## Ba2Sb7I (space group P213)
DFT-r2SCAN results
volume: 38.0 Å³ per atom

## ZnIn2SiN4 (space group Pna21)
DFT-r2SCAN results
volume: 12.7 Å³ per atom

## Ti2FeCo (space group Fm-3m)
DFT-r2SCAN results
volume: 13.2 Å³ per atom

## Li2ThI6 (space group P-31m)
r2SCAN+rVV10 results
volume: 36.6 Å³ per atom

## Cu13Ta6Nb6O36 (space group C2/m)
DFT-r2SCAN results
volume: 13.8 Å³ per atom

## scheelite-type ScPO4
DFT-r2SCAN results
volume: 9.6 Å³ per atom
experimental value: ScPO4 (I41/amd): volume = 10.50 Å³/atom (diffraction)

## Na2Th3Ge3 (space group P63/mcm)
r2SCAN+rVV10 results
volume: 26.0 Å³ per atom

## Y2Pd4AlSn (space group P4/mmm)
DFT-PBEsol results
volume: 18.1 Å³ per atom

## K2C2O4 (space group P21/c)
r2SCAN+rVV10 results
volume: 13.8 Å³ per atom
experimental value: K2C2O4 (Pbam): volume = 14.35 Å³/atom (diffraction)

## NaMgMoO4(OH) (space group Pnma)
DFT-HSE06 results
volume: 12.4 Å³ per atom

## Sc6HfNb5O24 (space group P-1)
DFT-r2SCAN results
volume: 11.7 Å³ per atom

## CaNdAlO4 (space group Cmcm)
DFT-r2SCAN results
volume: 11.7 Å³ per atom

## Sr4HgAs2S2 (space group I4/mmm)
DFT-r2SCAN results
volume: 30.7 Å³ per atom

## Fe8Co16BeSn7 (space group Fm-3m)
DFT-r2SCAN results
volume: 12.8 Å³ per atom

## CsBeSbSiTe2 (space group P2221)
HSE06+D3 results
volume: 29.7 Å³ per atom

## KPbBiTeO6 (space group P2)
DFT-r2SCAN results
volume: 15.0 Å³ per atom